{"compound": "InClBr2", "space_group": "P1, No. 1", "method": "PET-MAD-S 1.6+D3(BJ) (machine-learned potential)", "remark": "without LO-TO splitting", "highest zone-center phonon [cm-1]": 256}
{"compound": "Sb4Se3", "space_group": "R-3m, No. 166", "method": "optPBE-vdW", "bulk modulus [GPa]": 32}
{"compound": "Na2RuClBr5", "space_group": "I4mm", "method": "PBEsol", "density [g/cm³]": 3.787, "mean distance to the nearest neighbour [Å]": 2.560, "lattice constant a [Å]": 7.147, "lattice constant c [Å]": 9.992, "mean distance from the Na site to its 12 nearest neighbours [Å]": 3.584}
{"compound": "InScZnSSe3", "space_group": "P1, No. 1", "method": "PBEsol", "volume [Å³/atom]": 25.9}
{"compound": "InAlBaSe2Te2", "space_group": "Ama2, No. 40", "method": "r²SCAN", "density [g/cm³]": 4.767, "mean distance to the nearest neighbour [Å]": 2.666, "lattice constant a [Å]": 11.97, "lattice constant b [Å]": 11.85, "lattice constant c [Å]": 6.801, "mean distance from Al to its 4 nearest neighbours [Å]": 2.531}
{"compound": "TlZnCsF4", "space_group": "I4mm, No. 107", "method": "PET-MAD-S 1.6 (machine-learned potential)", "elastic constant C44 [GPa]": 2.25, "Poisson's ratio (Hill average)": 0.374}
{"compound": "MgAgAs-type SnAuSc", "system": "at 3 GPa", "method": "PBEsol", "volume [Å³/atom]": 21.4, "experiment": "SnAuSc (F-43m) at ambient pressure: volume 22.04 Å³/atom (diffraction)"}
{"compound": "In4Ba3O9", "space_group": "R3, No. 146", "method": "r²SCAN0", "computed smallest direct gap [eV]": 4.225}
{"compound": "h-BN", "space_group": "P63/mmc", "method": "vdW-DF3-opt1", "computed band gap [eV]": 4.16, "experiment": "band gap 6.4 eV (hexagonal, approximate)"}
{"compound": "Sr2SiF8", "space_group": "C2/m, No. 12", "method": "r²SCAN", "remark": "without LO-TO splitting", "highest zone-center phonon [cm-1]": 812}
{"compound": "ZnO", "space_group": "P3m1, No. 156", "method": "rigid-ion Morse (force field)", "volume [Å³/atom]": 11.6, "experiment": "ZnO (P63mc): volume 11.90 Å³/atom (293 K, diffraction)"}
{"compound": "HgMg2S3", "space_group": "Cc, No. 9", "method": "LDA", "remark": "doubtful", "hole mass (harmonic mean over directions) [m_e]": 0.589}
{"compound": "PtS", "space_group": "P42/mmc, No. 131", "system": "+1.5% shear strain between [001] and [100]", "method": "HSE06", "computed band gap [eV]": 1.64, "experiment": "PtS (tetragonal, B17, P42/mmc): band gap 0.64 eV (polycrystal, thermal gap, p-type)"}
{"compound": "Ca2NiPtGa", "space_group": "Imm2", "method": "r²SCAN+rVV10", "volume [Å³/atom]": 19.9}
{"compound": "In2Zn3O6", "space_group": "R3m, No. 160", "system": "+3% biaxial strain in the (0001) plane, other dimensions held", "method": "PET-OMAD-S (machine-learned potential)", "energy relative to the unstrained cell [meV/atom]": 23.65, "mean in-plane stress, positive in tension [GPa]": 9.233}
{"compound": "Ru2Si", "space_group": "P-62m, No. 189", "method": "r²SCAN", "formation energy [eV/atom]": -0.33}